Simulation summary

With hybrid DFT (HSE06), we obtain for FeO₂ (P4₂nm, tetragonal) (under uniaxial strain of -0.8% in the [100] direction) a net magnetic moment μ of 0.00 μ_B/atom. With TPSS, we obtain for AgRuCo (I4mm, tetragonal) a net magnetic moment μ of 0.43 μ_B/atom. Calculations on MnFe2ZnN (P4/mmm) (+1% biaxial strain in the (110) plane) with rMS-RPBEl yield a net magnetic moment μ of 1.57 μ_B/atom. Calculations on GdNbO4 (P2/c) with r2SCANh yield a net magnetic moment μ of 1.17 μ_B/atom. With Hartree-Fock, we obtain for IrRbF₆ (R3̄m, rhombohedral) a net magnetic moment μ of 0.25 μ_B/atom. With hybrid DFT (HSE06), we obtain for ZnMnNiSr (R3m, rhombohedral) a net magnetic moment μ of 1.17 μ_B/atom. Calculations on CuFeC₅N₆O (I4mm, tetragonal) ((001) in-plane biaxial strain of +2.4%, no out-of-plane cell relaxation) with DFT (PBEsol) yield a net magnetic moment μ of 0.07 μ_B/atom. With DFT-LDA, we obtain for ZnCr₆Si (P4/mmm, tetragonal) a net magnetic moment μ of 0.00 μ_B/atom. With WC, we obtain for ReFeNb₁₀ (I4/mmm, tetragonal) a net magnetic moment μ of 0.04 μ_B/atom. Calculations on Mn₃Te₄ (R3̄m, rhombohedral) with rVV10 yield a net magnetic moment μ of 1.77 μ_B/atom. With hybrid DFT (HSE06), we obtain for PuCs₂Cl₆ (P3̄m1, trigonal) ((112̄0) plane strained biaxially by +2.4%) a net magnetic moment μ of 0.44 μ_B/atom. Calculations on ordered TaReS₃.₅Se₀.₅ (P3m1, trigonal) with HSE06+D3(BJ) yield a net magnetic moment μ of 0.26 μ_B/atom. Calculations on In₂Cu₂Co (P3m1, trigonal) with PBEsol+SOC (remark: doubtful) yield a net magnetic moment μ of 0.08 μ_B/atom. Calculations on CrCuO₂ (Cmcm, orthorhombic) with vdW-DF-cx+U yield a net magnetic moment μ of 0.00 μ_B/atom. With r2SCAN+rVV10, we obtain for RuSeF (P3m1, trigonal) a net magnetic moment μ of 0.33 μ_B/atom. Calculations on GaFe₅ (Cmmm, orthorhombic) ((001) plane strained biaxially by +0.8%) with DFT (PBEsol) yield a net magnetic moment μ of 1.79 μ_B/atom. With AM05, we obtain for L10 PtFe (P4/mmm, tetragonal) (under uniaxial strain of +3% in the [100] direction) a net magnetic moment μ of 1.65 μ_B/atom. When unstrained PtFe (P4/mmm) is measured, the net moment is 1.7 μB/atom. Calculations on defect chalcopyrite Ga₂MnSe₄ with B3LYP yield a net magnetic moment μ of 0.71 μ_B/atom. With WC, we obtain for MnBa₂TeO₆ (Fm3̄m, cubic) (remark: not the ground state) a net magnetic moment μ of 0.50 μ_B/atom. Calculations on SnTiCu₂O₆ (Pmm2, orthorhombic) with HSE06+D3(BJ) (remark: not the ground state) yield a net magnetic moment μ of 0.20 μ_B/atom. Calculations on FeMnYGe₂ (I4̄m2, tetragonal) with LAK yield a net magnetic moment μ of 1.23 μ_B/atom. Calculations on InFeF6 (P-1) (-0.5% uniaxial strain along [11-20]) with DFT (r2SCAN) yield a net magnetic moment μ of 0.00 μ_B/atom. Calculations on MoMgBr₆ (R3̄, rhombohedral) with hybrid DFT (HSE06) yield a net magnetic moment μ of 0.25 μ_B/atom. With r2SCANh, we obtain for IrLa₆O₁₂ (R3̄, rhombohedral) a net magnetic moment μ of 0.16 μ_B/atom.